DFT results

## tetragonal SrTiO3 (space group I4/mcm), -3% biaxial strain in the (001) plane, other dimensions held
GLLB-SC results
electron effective mass: 0.81 electron masses
lab value: unstrained SrTiO3 (I4/mcm): electron mass = 1.5 m_e (single crystal, quantum oscillations)

## Ca3N4SrZn2 (space group Amm2), +1.5% biaxial strain in the (001) plane
r2SCAN meta-GGA results
remark: doubtful
electron effective mass: 1.31 electron masses

## 3R-MoSSe (space group R3m), -2% biaxial strain in the (0001) plane
GFN1-xTB (tight binding) results
remark: doubtful: it relaxed to a cell whose proportions differ from the given one's by over 8%
electron effective mass: 1.02 electron masses

## rutile GeO2 (space group P42/mnm), -1% biaxial strain in the (001) plane
DFT (PBE) results
electron effective mass: 0.24 electron masses

## Ga3P2As (space group Imm2)
r²SCAN+D3(BJ) results
remark: doubtful
electron effective mass: 0.31 electron masses

## Cd2MgO6Zn3 (space group P3m1), +2% biaxial strain in the (0001) plane
PBE+D3(BJ) results
remark: doubtful: the gap is so narrow that the bands may be inverted
electron effective mass: 0.12 electron masses

## Al4CdO8Zn (space group F-43m)
MS2 results
electron effective mass: 0.32 electron masses

## Mg3CdO4 (space group Pm-3m), -1.5% biaxial strain in the (111) plane, other dimensions held
DFT (PBE) results
electron effective mass: 0.26 electron masses